{"compound": "Ag3SI", "space_group": "R3, #146", "lab value": "Ag3SI (α, Im-3m): optical gap 1.47 eV (298 K, quenched, photoacoustic spectroscopy)", "method": "r²SCAN", "calculated Eg^dir [eV]": 1.405}
{"compound": "GeO2", "space_group": "P42/mnm, #136", "system": "on the lattice of TiO2", "lab value": "unstrained GeO2 (rutile, P42/mnm): band gap 4.68 eV (10 K, optical absorption)", "method": "WC", "calculated Eg^dir [eV]": 0.507}
{"compound": "nitratine (NaNO3)", "space_group": "R-3c, #167", "system": "at 1.5 GPa", "method": "LDA", "calculated Eg^dir [eV]": 3.349}
{"compound": "CsCdBr3", "space_group": "P63/mmc, #194", "system": "+5.4% shear strain between [11-20] and [1-100]", "lab value": "unstrained CsCdBr3 (P63/mmc): optical gap 4.1 eV (experimental value quoted from earlier work)", "method": "HSE06@PBE", "calculated Eg^dir [eV]": 3.913}
{"compound": "HfSiO4", "space_group": "I41md", "system": "at 5 GPa", "method": "LDA", "calculated Eg^dir [eV]": 3.207}
{"compound": "arsenopyrite (FeAsS)", "system": "-1.5% biaxial strain in the (001) plane", "lab value": "unstrained FeAsS (P21/c): band gap 0.78 eV", "method": "PBEsol", "calculated Eg^dir [eV]": 0.965}
{"compound": "SrPbTi2O6", "space_group": "I-42m, #121", "system": "at 12 GPa", "method": "PBE", "calculated Eg^dir [eV]": 1.769}
{"compound": "MgLu2O4", "space_group": "I4/mmm", "method": "rSCAN", "calculated Eg^dir [eV]": 4.064}
{"compound": "Cd4HgZnS6", "space_group": "Cm", "method": "HSE06@PBE", "calculated Eg^dir [eV]": 1.672}
{"compound": "6H-ZnS", "space_group": "P63mc, #186", "system": "+1.6% biaxial strain in the (0001) plane, other dimensions held", "lab value": "unstrained ZnS (6H, P63mc): band gap 3.84 eV", "method": "HSE06@PBE", "calculated Eg^dir [eV]": 3.225}
{"compound": "LiCaAlF6", "space_group": "P-31c, #163", "system": "-0.75% biaxial strain in the (0001) plane", "lab value": "unstrained LiCaAlF6 (P-31c): band gap 12.65 eV (single crystal, synchrotron VUV reflection and luminescence excitation spectra)", "method": "PBEsol", "calculated Eg^dir [eV]": 7.841}
{"compound": "Ba2ScNbO6", "space_group": "C2/m, #12", "system": "on the lattice of Ba2NdNbO6", "method": "PBEsol", "calculated Eg^dir [eV]": 2.509}
{"compound": "ScZnInO4", "space_group": "R3m, #160", "method": "PBEsol0", "calculated Eg^dir [eV]": 4.109}
{"compound": "SnGe2SiO8", "space_group": "C2", "method": "PBEsol", "calculated Eg^dir [eV]": 2.906}
{"compound": "ordered Ge0.25Si0.75O2", "space_group": "C2/m, #12", "method": "PBE", "calculated Eg^dir [eV]": 3.732}
{"compound": "A-type Y2O3", "space_group": "P-3m1, #164", "system": "at 3 GPa", "lab value": "Y2O3 (Ia-3) at ambient pressure: band gap 5.5 eV", "method": "PBE", "calculated Eg^dir [eV]": 4.543}